r2SCAN meta-GGA run on Ga₃AlP₂Sb₂ in Amm2 finished: volume = 24.4 Å³/atom
rigid-ion Morse (force field) run on MgZnSn₄O₁₀ in Amm2, (001) plane strained biaxially by -2% finished: volume = 12.6 Å³/atom
SevenNet-0 (machine-learned potential) run on Co₅Pd in R32 finished: volume = 11.8 Å³/atom
DFT (PBEsol) run on W₄Mo in R3̄m, (0001) plane strained biaxially by -1% finished: volume = 15.4 Å³/atom
r2SCAN meta-GGA run on YSc₂AlN₄ in I4̄m2 finished: volume = 11.7 Å³/atom
PET-MAD-S 1.6 (machine-learned potential) run on SnGeO4 in Cmmm finished: volume = 10.7 Å³/atom
DFT (PBE) run on W₄MoN₅ in P6̄m2, (0001) plane strained biaxially by -1% finished: volume = 10.1 Å³/atom
DFT-LDA run on TaRu₃ in Pm3̄m finished: volume = 14.0 Å³/atom
r2SCAN meta-GGA run on Hf₂ZrMoN₄ in P4mm, at 4 GPa finished: volume = 11.2 Å³/atom
PBE+D3(BJ) run on 4H-SnS2 in P63mc, -0.8% biaxial strain in the (0001) plane finished: volume = 22.4 Å³/atom
DFT (PBEsol) run on MoO3 in Pm-3m (remark: doubtful: two programs disagree under PBEsol) finished: volume = 13.6 Å³/atom; vs experimental value: MoO3 (Pnma): volume = 12.68 Å³/atom (293 K, diffraction)
PET-MAD-S 1.6 (machine-learned potential) run on BaSrPt₁₀ in P6/mmm, (0001) plane strained biaxially by +1% finished: volume = 19.2 Å³/atom
DFT (PBE) run on SiGe11 in P3m1 finished: volume = 23.6 Å³/atom
PET-OMAD-S (machine-learned potential) run on Si₅CGe₄ in I4̄m2, (001) plane strained biaxially by +1% finished: volume = 18.8 Å³/atom
EAM (force field) run on Ni5Cu3Al4 in P3m1, at 15 GPa finished: volume = 11.6 Å³/atom
SevenNet-l3i5 (machine-learned potential) run on ZnGePAs in I212121, +2% uniaxial strain along [010] finished: volume = 22.0 Å³/atom
optB88-vdW run on Na₅Cl₄Br in R3̄m, (0001) plane strained biaxially by -2.25% finished: volume = 22.5 Å³/atom
DFT (PBEsol) run on HfTiTaNbN₄ in P2/m finished: volume = 10.4 Å³/atom
SCAN run on AlAs finished: volume = 22.8 Å³/atom; vs experimental value: volume = 22.67 Å³/atom (diffraction)
DFT (PBE) run on RuIr₂Co in C2/m, (001) plane strained biaxially by +1.6% finished: volume = 13.8 Å³/atom
GFN1-xTB (tight binding) run on cubic diamond (C), (001) plane strained biaxially by -2% finished: volume = 5.4 Å³/atom; vs experimental value: unstrained C (Fd-3m): volume = 5.67 Å³/atom (323 K, diffraction)
DFT (PBE) run on In₈AsPSb₆ in Imm2, uniaxially strained by +1.5% along [100] finished: volume = 34.5 Å³/atom
r2SCAN meta-GGA run on Na₂PdI₆ in I4/mmm finished: volume = 37.2 Å³/atom
r2SCAN meta-GGA run on Pt₂Si in P6̄2m, uniaxially strained by +3.6% along [0001] finished: volume = 14.8 Å³/atom; vs experimental value: unstrained Pt2Si (I4/mmm): volume = 15.49 Å³/atom (diffraction)